Measurements on Pd (Fm-3m) find a volume of 14.71 Å³/atom (diffraction). Pd [Fm3̄m] was studied in DFT-PBE, where its V/N equals 15.5 Å3/atom.

Within rigid-ion Morse (force field), ZnSnO3 [Pnma] is found to have a V/N of 11.0 Å3/atom.

Within DFT-r2SCAN, Pb2SbPO6 [Fm-3m] is found to have a V/N of 12.6 Å3/atom.

Measurements on MnSe (P63mc) find a volume of 24.70 Å³/atom (diffraction). MnSe [P4/nmm] was studied in DFT (LDA), where its V/N equals 17.3 Å3/atom.

SrAl2TaO6 [P4/mmm] (at 2 GPa) was studied in DFT-PBEsol, where its V/N equals 9.8 Å3/atom.

MgCdZnO3 [P3m1] (+1% biaxial strain in the (11-20) plane) was studied in DFT-r2SCAN, where its V/N equals 10.8 Å3/atom.

As measured, unstrained NiTiO3 (R-3) has a volume of 10.11 Å³/atom (diffraction). Within DFT-PBE, ilmenite NiTiO₃ (+1.2% strain applied along the [11̄00] axis) is found to have a V/N of 10.3 Å3/atom.

Within DFT-PBEsol, AgCuAl [P3m1] (-2.4% uniaxial strain along [0001]) is found to have a V/N of 14.5 Å3/atom.

When unstrained WO3 (P21/c) is measured, the volume is 13.24 Å³/atom (diffraction). Within DFT-PBE, WO3 [Cmcm] (+3.6% uniaxial strain along [001]) is found to have a V/N of 14.6 Å3/atom.

Within PBE+D3(BJ), Si₆GeSn₅ [Cm] is found to have a V/N of 27.9 Å3/atom.

Experiment gives BaAg2As2 (I4/mmm) a volume of 23.02 Å³/atom (295 K, diffraction). Within DFT-r2SCAN, BaAg₂As₂ [I4/mmm] is found to have a V/N of 23.5 Å3/atom.

Within DFT-PBE, WTa₅N₆ [C2/m] is found to have a V/N of 10.8 Å3/atom.

Ba₂AlTaO₆ [P4/mmm] was studied in SevenNet-0 (machine-learned potential), where its V/N equals 13.2 Å3/atom.

Zn2SSe [P-4m2] was studied in DFT-PBEsol, where its V/N equals 20.7 Å3/atom.

InAl2BP4 [P3m1] was studied in GFN1-xTB (tight binding), where its V/N equals 20.3 Å3/atom.

In₂Ga₂SeTe₃ [Fmm2] (+1.5% strain applied along the [010] axis) was studied in SevenNet-l3i5 (machine-learned potential), where its V/N equals 30.9 Å3/atom.

Hf₂S [P6₃/mmc] (ε_biax = -1.6% in the (0001) plane) was studied in DFT-PBEsol, where its V/N equals 18.4 Å3/atom.

Measurements on unstrained CuInO2 (R-3m) find a volume of 13.60 Å³/atom (diffraction). delafossite CuInO2 [R-3m] (-1% biaxial strain in the (0001) plane) was studied in revPBE, where its V/N equals 14.6 Å3/atom.

CaAgGe [P6̄2m] (ε_biax = +1.5% in the (0001) plane) was studied in SevenNet-l3i5 (machine-learned potential), where its V/N equals 22.3 Å3/atom.

Within DFT-PBEsol, Sc₂Sn₂O₇ [Fd3̄m] (at 12 GPa) is found to have a V/N of 11.0 Å3/atom.

Experimentally, Ag2Te (P21/c) has a volume of 22.56 Å³/atom (297 K, diffraction). antifluorite Ag2Te [Fm-3m] was studied in DFT-PBEsol, where its V/N equals 23.9 Å3/atom.

GdPtSi₂ [Immm] was studied in PBE+U, where its V/N equals 18.4 Å3/atom.

Within MACE-MPA-0 (machine-learned potential), Hf₂TaNbC₄ [C2/m] (ε_biax = +1.5% in the (001) plane) is found to have a V/N of 12.1 Å3/atom.

CaOsS₃ [Pm3̄m] was studied in MACE-MPA-0 (machine-learned potential), where its V/N equals 20.9 Å3/atom.

L12 Pd3Au [Pm-3m] was studied in DFT-PBE, where its V/N equals 15.9 Å3/atom.

Sb2GaP3 [P-6m2] was studied in MACE-MPA-0 (machine-learned potential), where its V/N equals 25.8 Å3/atom.

Within PET-MAD-S 1.6 (machine-learned potential), HfZr₂Ta₃N₆ [Pmm2] (ε_biax = +0.5% in the (010) plane) is found to have a V/N of 11.4 Å3/atom.

Within optB88-vdW, SiGe₂C [P4̄m2] (+1.5% strain applied along the [100] axis) is found to have a V/N of 17.3 Å3/atom.

HfSSe [R3m] (-1% strain applied along the [11̄00] axis) was studied in DFT-PBE, where its V/N equals 24.6 Å3/atom.

In the lab, BaBiO3 (C2/m) shows a volume of 16.35 Å³/atom (diffraction). monoclinic BaBiO3 [C2/m] was studied in MACE-MPA-0 (machine-learned potential), where its V/N equals 17.2 Å3/atom.

Within DFT-PBEsol, TaCu [P4/mmm] is found to have a V/N of 14.6 Å3/atom.

ZrTiO4 [Pmn21] was studied in PET-MAD-S 1.6 (machine-learned potential), where its V/N equals 18.9 Å3/atom.